DFT results

In experiments on SnO2 (P42/mnm), the volume is 11.97 Å³/atom (diffraction). At the MACE-MPA-0 (machine-learned potential) level, SnO2 [Cc] shows a mean atomic volume of 23 Å^3/atom.
As measured, MoP (P-6m2) has a volume of 14.35 Å³/atom (diffraction). According to PBE, hexagonal MoP has a mean atomic volume of 15 Å^3/atom.
According to PET-MAD-S 1.6 (machine-learned potential), TlCaBr3 [Pm-3m] has a mean atomic volume of 36 Å^3/atom.
According to PET-OMat-S (machine-learned potential), Si2CSn [Pmm2] has a mean atomic volume of 18 Å^3/atom.